- tetragonal ordered Hf$_{0.5}$Zr$_{0.5}$GeO$_{4}$ [I-4]: SevenNet-l3i5+D3(BJ) (machine-learned potential) C$_{44}$ 71.99 GPa, Poisson's ratio (Voigt–Reuss–Hill average) 0.326, longitudinal sound velocity v$_{l}$ (polycrystalline) 6.863 km s⁻¹, shear sound speed (polycrystalline) 3.485 km s⁻¹, Θ$_{D}$ (elastic) 530.3 K
- trigonal KTlBr$_{2}$ [P-3m1]: SevenNet-l3i5 (machine-learned potential) C$_{44}$ 8.38 GPa
- tetragonal Co$_{2}$PtNi$_{9}$ [P4/mmm]: EAM (force field) C$_{44}$ 114.3 GPa
- trigonal ordered Sn$_{0.5}$Ge$_{0.5}$Pb$_{2}$ [P3m1]: PET-MAD-S 1.6 (machine-learned potential) C$_{44}$ 12.56 GPa, Poisson's ratio (Voigt–Reuss–Hill average) 0.329, longitudinal sound velocity v$_{l}$ (polycrystalline) 2.740 km s⁻¹, shear sound speed (polycrystalline) 1.383 km s⁻¹, Θ$_{D}$ (elastic) 138.2 K
- cubic PtP$_{2}$ [Pa-3], fixed PtAs$_{2}$ cell: GGA-PBEsol C$_{44}$ 76.17 GPa, Poisson's ratio (Voigt–Reuss–Hill average) 0.107, longitudinal sound velocity v$_{l}$ (polycrystalline) 5.067 km s⁻¹, shear sound speed (polycrystalline) 3.362 km s⁻¹, Θ$_{D}$ (elastic) 419.0 K
- WC-type NbN [P-6m2]: MACE-MPA-0 (machine-learned potential) C$_{44}$ 138.1 GPa
- Zr3Ta5C8 [R-3m]: MACE-MPA-0 (machine-learned potential) C$_{44}$ 236.2 GPa
- cubic LiRhAl$_{2}$ [Fm-3m]: GGA-PBEsol C$_{44}$ 104.3 GPa, Poisson's ratio (Voigt–Reuss–Hill average) 0.285, longitudinal sound velocity v$_{l}$ (polycrystalline) 6.504 km s⁻¹, shear sound speed (polycrystalline) 3.565 km s⁻¹, Θ$_{D}$ (elastic) 498.5 K
- cubic NbC [Fm-3m], fixed VC cell: GGA-PBE C$_{44}$ 227.8 GPa, Poisson's ratio (Voigt–Reuss–Hill average) 0.286, longitudinal sound velocity v$_{l}$ (polycrystalline) 11.00 km s⁻¹, shear sound speed (polycrystalline) 6.020 km s⁻¹, Θ$_{D}$ (elastic) 961.3 K [expt.: unstrained NbC (NaCl type, Fm-3m): Debye temperature 637 K (298 K, diffraction, X-ray Debye-Waller factors); unstrained NbC (cubic, Fm-3m): Poisson's ratio 0.22 (293 K)]
- rhombohedral InAuSb$_{2}$ [R3m]: PET-OMat-S (machine-learned potential) C$_{44}$ 3.34 GPa, Poisson's ratio (Voigt–Reuss–Hill average) 0.429, longitudinal sound velocity v$_{l}$ (polycrystalline) 2.729 km s⁻¹, shear sound speed (polycrystalline) 0.963 km s⁻¹, Θ$_{D}$ (elastic) 101.6 K
- MgBe2As2 [P-3m1]: MACE-MPA-0 (machine-learned potential) C$_{44}$ 23.32 GPa, Poisson's ratio (Voigt–Reuss–Hill average) 0.296, longitudinal sound velocity v$_{l}$ (polycrystalline) 5.804 km s⁻¹, shear sound speed (polycrystalline) 3.125 km s⁻¹, Θ$_{D}$ (elastic) 410.0 K
- trigonal Zr$_{2}$Nb$_{4}$C$_{3}$N$_{3}$ [P3m1]: MACE-MPA-0 (machine-learned potential) C$_{44}$ 133.7 GPa
- trigonal RuCoNiSi$_{6}$ [P3m1]: PET-OMat-S (machine-learned potential) C$_{44}$ 47.77 GPa
- Al3P2As [P3m1]: PET-OMAD-S (machine-learned potential) C$_{44}$ 35.41 GPa
- face-centered tetragonal In: PBE+D3(BJ) C$_{44}$ 7.99 GPa [expt.: C44 6.55 GPa (single crystal, 293 K)]
- rhombohedral ordered In$_{0.5}$Al$_{0.5}$Sb$_{0.25}$As$_{0.75}$ [R3m]: PET-OMAD-S (machine-learned potential) C$_{44}$ 24.08 GPa, Poisson's ratio (Voigt–Reuss–Hill average) 0.280, empirically estimated Vickers hardness 4.202 GPa, longitudinal sound velocity v$_{l}$ (polycrystalline) 4.342 km s⁻¹, shear sound speed (polycrystalline) 2.401 km s⁻¹, Θ$_{D}$ (elastic) 265.1 K
- IrCuAl2 [P3m1]: SevenNet-0 (machine-learned potential) C$_{44}$ 40.76 GPa, Poisson's ratio (Voigt–Reuss–Hill average) 0.368, longitudinal sound velocity v$_{l}$ (polycrystalline) 4.280 km s⁻¹, shear sound speed (polycrystalline) 1.956 km s⁻¹, Θ$_{D}$ (elastic) 269.7 K
- Mg5S3SeTe [R3m]: PET-OMat-S (machine-learned potential) C$_{44}$ 14.70 GPa
- rock-salt ZrC [Fm-3m]: GGA-PBEsol C$_{44}$ 154.6 GPa, Poisson's ratio (Voigt–Reuss–Hill average) 0.210, longitudinal sound velocity v$_{l}$ (polycrystalline) 8.292 km s⁻¹, shear sound speed (polycrystalline) 5.022 km s⁻¹, Θ$_{D}$ (elastic) 707.9 K [expt.: C44 159.3 GPa (rock salt, single crystal), Poisson's ratio 0.192, longitudinal speed of sound 8.24 km/s (298 K), Debye temperature 649 K (calorimetric, per gram-atom of alloy, low-temperature heat capacity)]
- kesterite Cu$_{2}$ZnSnO$_{4}$: MACE-MPA-0 (machine-learned potential) C$_{44}$ 23.02 GPa
- trigonal Al$_{2}$NP [P3m1]: r²SCAN C$_{44}$ 58.00 GPa
- rhombohedral PbSnSe$_{2}$ [R-3m]: GGA-PBEsol C$_{44}$ 50.02 GPa
- Ni6CdAlC2 [P4/mmm]: MACE-MPA-0 (machine-learned potential) C$_{44}$ 47.13 GPa
- Mo: r²SCAN C$_{44}$ 105.5 GPa, Poisson's ratio (Voigt–Reuss–Hill average) 0.301, longitudinal sound velocity v$_{l}$ (polycrystalline) 6.594 km s⁻¹, shear sound speed (polycrystalline) 3.519 km s⁻¹, Θ$_{D}$ (elastic) 467.5 K [expt.: C44 110 GPa (bcc, single crystal, 298 K), Poisson's ratio 0.32 (bcc, 298 K), longitudinal speed of sound 6250 m/s (298 K), transverse speed of sound 3350 m/s (298 K), Debye temperature 474 K (from the elastic constants, on a single crystal)]